Computed values

With MACE-MPA-0 (machine-learned potential), we obtain for SrYMg4Pt2 (Amm2) (-1% [100] uniaxial strain) a strain energy per atom of 0.346 meV per atom and an applied uniaxial stress (σ > 0 for tension) of -0.482 GPa.
With PET-OMat-S (machine-learned potential), we obtain for Sr3SiH2 (Cmcm) a compression modulus of 29 GPa.
With LDA, we obtain for WSi2 (Pnma) a heat of formation of -0.42 eV/atom. In the lab, WSi2 (I4/mmm) shows a formation enthalpy of -91.8 kJ/mol.
With GGA-PBEsol, we obtain for Ru3Ga (Pm-3m) an elastic stiffness constant C44 of 79.48 GPa, a ν (Hill average) of 0.405, a speed of sound (longitudinal, polycrystalline) of 5.476 km/s, a shear sound speed (polycrystalline) of 2.192 km/s and a θD from elastic constants of 309.9 K.
With HSE06, we obtain for La3YAu4Sn4 (C2/m) a volume per atom of 26.0 A^3/atom.
Calculations on Ca2TaPbO6 (R3) with AM05 (remark: doubtful: the average over energy may be far from the value at the Fermi level itself, and can even change the other way) yield a mean density of states in a window of roughly ±0.2 eV centred on EF of 0.362 states/eV per atom.
With PBEsol+DMFT, we obtain for MnCo5Zn6 (Cmmm) a largest long-lived d-shell local moment in the paramagnetic state of 3.150 μB and a max. instantaneous d moment of 3.344 μB.
With HSE12, we obtain for ZrNi2Si2 (I4/mmm) (+2% biaxial strain in the (100) plane) a volume per atom of 13.7 A^3/atom. As measured, unstrained ZrNi2Si2 (I4/mmm) has a volume of 13.61 Å³/atom (diffraction).
With HSEsol, we obtain for a sheet of SnGeS2Se2 an ionization potential (IP) of 6.57 eV.
With HLE17, we obtain for NaSrSbCl6 (P312) (on the lattice of NaCaSbCl6) a calculated bandgap of 3.95 eV.
With HSE06, we obtain for Pt7Ni (Fm-3m) (remark: doubtful) a Hill shear modulus of 83.15 GPa, an E_VRH of 226.9 GPa, an elastic stiffness constant C11 of 350.7 GPa, an elastic stiffness constant C12 of 242.5 GPa, an elastic stiffness constant C44 of 110.9 GPa and a ν (Hill average) of 0.364.
Calculations on Sn2CdO2I2 (C2/m) with r²SCAN+rVV10 yield a heat of formation of -1.17 eV/atom.
With GGA-PBEsol, we obtain for CsCrS2 (Immm) (spin polarization neglected) a calculated bandgap of 0.00 eV.
Calculations on Co4Pd3Ni3 (P3m1) (+1% [11-20] uniaxial strain) with EAM (force field) yield a strain energy per atom of 0.574 meV per atom and an applied uniaxial stress (σ > 0 for tension) of 1.450 GPa.
Calculations on CoPtCu6 (P-6m2) (on the lattice of CoPtNi6) with PET-OMat-S (machine-learned potential) yield an elastic stiffness constant C44 of 52.92 GPa, a ν (Hill average) of 0.367, a speed of sound (longitudinal, polycrystalline) of 5.168 km/s, a shear sound speed (polycrystalline) of 2.368 km/s and a θD from elastic constants of 351.8 K.
Calculations on AgAuIn4 (Amm2) with r²SCAN+SOC (remark: doubtful: it includes the strain energy of another functional's geometry) yield a relative energy E_rel (reference: P-6m2 ordering) of -8.830 meV per atom.
With GGA-PBEsol, we obtain for Pt3In7 (Im-3m) a volume per atom of 21.0 A^3/atom. Measurements on it find a volume of 20.95 Å³/atom (293 K, diffraction).
With GGA-PBEsol, we obtain for Mg2Ir3Ga (R-3m) a heat of formation of -0.28 eV/atom.
With DD-RSH-CAM, we obtain for Ca2ScNbO6 (Fm-3m) a calculated bandgap of 5.42 eV.
With HSE12s, we obtain for BaEu2Cu6Al3 (C2/m) (biaxial ε∥ = +3.6%, (010) plane) a total magnetic moment per atom of 1.27 μB/atom.
With r²SCAN, we obtain for Al5GaNP3As2 (Pm) a shear sound speed (polycrystalline) of 3.987 km/s and a θD from elastic constants of 492.3 K.
With LDA, we obtain for NiTaF6 (P4/mmm) (P4/mmm-ordered, unlike-pair fraction 67%) a total magnetic moment per atom of 0.21 μB/atom.
With r²SCAN, we obtain for BeAs2 (C2/c) (at 16 gigapascals) a harmonic mean of the directional hole effective masses of 0.185 m_e.
Calculations on SnGe3Se4 (Pmmm) with MS2 yield a calculated bandgap of 0.00 eV.